[PBEsol+D3(BJ)] cadmium chloride in R-3m: calculated band gap = 3.4 eV; vs measured: band gap = 6.4 eV (single crystal, near-normal-incidence reflectance)
[GGA-PBEsol] TiCuNi₂ in R3m: energy of formation = 0.0 eV/atom
[HSE] NiBrI, 2D form: calculated band gap = 2.3 eV
[LDA] ordered Ga₀.₅Al₀.₅N in P3m1, P3m1 order with 17% unlike pairs: calculated band gap = 2.8 eV
[r²SCAN] fluorite-type Al₂Cu in Fm-3m: volume = 16 Å³/atom; vs measured: Al2Cu (I4/mcm): volume = 14.96 Å³/atom (diffraction)
[r2SCAN+rVV10] boron phosphide in P6₃/mmc: energy of formation = -0.1 eV/atom; vs measured: BP (cubic, F-43m): formation enthalpy = -27.6 kcal/mol (298 K)
[GW (G0W0@PBEsol)] copper scandium oxide in P6₃/mmc, on the lattice of CuInO2: calculated band gap = 3.6 eV; vs measured: unstrained CuScO2 (phase not stated): optical gap = 3.3 eV
[GGA-PBE] ordered Sb₀.₅PAs₀.₅Ga in Imm2, -2% biaxial strain in the (100) plane: longest distance from P to its first shell of neighbours = 2.377 Å, strain normal to the (100) plane = 1.046 %